r²SCAN predicts that VRu₅ (Cmmm) has a mean atomic volume of 14 Å³/atom.
GGA-PBEsol gives ScAgSe₂ (P4̄2₁m) a mean atomic volume of 21 Å³/atom.
r²SCAN predicts that HfGaIr₂ (Fm3̄m) has a mean atomic volume of 16 Å³/atom.
GGA-PBEsol gives MgTiO3 (P4mm) a mean atomic volume of 12 Å³/atom. Experiment gives MgTiO3 (R-3) a volume of 10.25 Å³/atom (diffraction).
r²SCAN gives Hf₆SiGe₅ (C2) (remark: doubtful) a mean atomic volume of 18 Å³/atom.
HSE06+D3(BJ) gives C3H5Cl5NNb (Pna21) a mean atomic volume of 17 Å³/atom. In experiments on it, the volume is 18.20 Å³/atom (293 K, diffraction).
PET-OMat-S (machine-learned potential) predicts that TiRh₂Al (P4/mmm) has a mean atomic volume of 14 Å³/atom.
MS0 predicts that Li₂MgSn (F4̄3m) has a mean atomic volume of 19 Å³/atom.